[HSE06 hybrid DFT] Rb2Sn2IF5 (space group Cm, no. 8): calculated band gap = 4.5 eV
[HSE06 hybrid DFT] Li2CO3 (space group P63/mcm): calculated band gap = 5.9 eV; vs experiment: Li2CO3 (C2/c): optical gap = 7.5 eV (roughly, between 7.1 and 7.6 eV by the onset's assumed shape, at 295 K, by reflection electron energy loss spectroscopy)
[r2SCAN meta-GGA] Re5RuB2 (space group Cm, no. 8): calculated band gap = 0.0 eV
[HSE06 hybrid DFT] Ca2Be2AsP3 (space group Pm, no. 6): calculated band gap = 0.1 eV
[r2SCAN0] Rb2LiScF6 (space group Fm-3m, no. 225): calculated band gap = 10.8 eV
[DD-r2SCANH with spin-orbit coupling] CsCuO2 (space group Cmcm): calculated band gap = 4.3 eV
[HSE06 hybrid DFT] Cs3VSe4 (space group Pnma, no. 62): calculated band gap = 2.4 eV
[DD-r2SCANH with spin-orbit coupling] InPaO4 (space group P2/c, no. 13): calculated band gap = 5.0 eV
[DD-r2SCANH with spin-orbit coupling] lutetium oxychloride (space group R-3m, no. 166): calculated band gap = 7.6 eV
[r2SCAN+U] Cr2VO6 (space group P21, no. 4): calculated band gap = 0.0 eV
[HSE06 hybrid DFT] LiAuF6 (space group R-3): calculated band gap = 4.3 eV
[HSE06 hybrid DFT] pyrochlore Lu2V2O7: calculated band gap = 2.1 eV
[HSE06 hybrid DFT] CoFe3O6 (space group R3): calculated band gap = 2.9 eV
[HSE06 hybrid DFT] Ag3ScCl6 (space group R-3): calculated band gap = 4.3 eV
[HSE06 hybrid DFT] In4SnS8 (space group R3m): calculated band gap = 1.3 eV; vs experiment: In4SnS8 (Fd-3m): band gap = 2.0 eV (approximate)
[HSE06 hybrid DFT] Mg3PoSe2 (space group Imm2, no. 44): calculated band gap = 2.1 eV
[r2SCAN+U] Mn2CrCl6 (space group P42/mnm, no. 136): calculated band gap = 1.3 eV
[DD-RSH-CAM with spin-orbit coupling] Sr3Lu4O9 (space group C2/m, no. 12): calculated band gap = 6.1 eV
[r2SCAN meta-GGA] cubic inverse perovskite Ca3GeO, treated as non-magnetic: calculated band gap = 0.2 eV; vs experiment: Ca3GeO (Imma): band gap = 0.8 eV (powder, diffuse reflectance)
[HSE06 hybrid DFT] Na3InF6 (space group Fm-3m): calculated band gap = 6.9 eV
[DD-RSH-CAM with spin-orbit coupling] Ra2BaI6 (space group P-3m1, no. 164): calculated band gap = 5.7 eV
[HSE06 hybrid DFT] RbTl2Br3 (space group P-3m1, no. 164): calculated band gap = 3.7 eV
[r2SCAN meta-GGA] EuAu2P2 (space group I4/mmm, no. 139): calculated band gap = 0.0 eV
[HSE06 hybrid DFT] BaMg2Si2O7 (space group C2/c, no. 15): calculated band gap = 6.4 eV
[r2SCAN meta-GGA] MgMn2Ni4Sn (space group P4/mmm): calculated band gap = 0.0 eV
[HSE06 hybrid DFT] vacancy-ordered double perovskite Cs2TcCl6 (space group Fm-3m): calculated band gap = 3.3 eV
[r2SCAN meta-GGA] MgNi4Al3 (space group R-3m, no. 166): calculated band gap = 0.0 eV
[DD-r2SCANH] Na2C2 (space group I41/amd): calculated band gap = 6.8 eV
[r2SCAN meta-GGA] BiCdO2Br (space group Cmcm, no. 63): calculated band gap = 2.3 eV; vs experiment: BiCdO2Br (alloy, I4/mmm): band gap = 2.76 eV (nanostructure, diffuse reflectance)
[GGA-PBE] MoSi2-type Cr2Al: calculated band gap = 0.0 eV
[r2SCAN+rVV10] 2M-tungsten disulphide (space group C2/m, no. 12): calculated band gap = 0.0 eV; vs experiment: WS2 (phase not stated): band gap = 1.4 eV (n-type, approximate value)
[r2SCAN meta-GGA] Cu2ZnB2S5 (space group P1, no. 1): calculated band gap = 2.0 eV